Within WC, ordered GaP0.25As0.75 (space group P-4m2) (on the lattice of Al4PAs3) is found to have a calculated band gap of 0.58 eV. Experimentally, GaP0.25As0.75 (alloy, F-43m) has a band gap of 1.72 eV (film, photoluminescence).

TaScO4 (space group C2/c) (on the lattice of YTaO4) was studied in HSE03, where its calculated band gap equals 4.93 eV.